Q: What does r2SCAN give for FeCo3Pd2 (P-3m1, trigonal)?
A: The volume is 12.7 Å³ per atom.

Task: estimate the PET-MAD-S 1.6 (machine-learned potential) result for MgZn2HgSTe3 (Amm2, orthorhombic).
Answer: volume 28.9 Å³ per atom

Task: estimate the PET-OMat-S+D3(BJ) (machine-learned potential) result for AlGa3Te3S (Cm, monoclinic).
Answer: volume 27.5 Å³ per atom

Q: What does r2SCAN give for V5Si (Cmmm, orthorhombic)?
A: The volume is 13.0 Å³ per atom.

Task: estimate the HISS result for ZrGe2 (zirconium digermanide) (P21/m, monoclinic).
Answer: volume 17.9 Å³ per atom
Experiment gives ZrGe2 (Cmcm) a volume of 17.78 Å³/atom (diffraction).

Task: estimate the SevenNet-l3i5 (machine-learned potential) result for V2MoRuCN (C2, monoclinic).
Answer: volume 11.5 Å³ per atom

Task: estimate the r2SCAN result for CuFeSb (R3m, rhombohedral).
Answer: volume 16.7 Å³ per atom

Task: estimate the r2SCAN+rVV10 result for IrCo2Al (P4/mmm, tetragonal).
Answer: volume 11.8 Å³ per atom

Q: What does PBEsol give for Cu8GaAl2 (P-1, triclinic) (remark: doubtful: it relaxed to a cell whose proportions differ from the given one's by over 8%)?
A: The volume is 12.1 Å³ per atom.

Q: What does r2SCAN give for CrRh8 (I4/mmm, tetragonal)?
A: The volume is 13.5 Å³ per atom.

Task: estimate the HSE06 result for Hf4AgPd3Cu4 (I4mm).
Answer: volume 16.3 Å³ per atom

Q: What does r2SCAN give for ordered NbMo0.5W2.5 (Immm, orthorhombic)?
A: The volume is 16.3 Å³ per atom.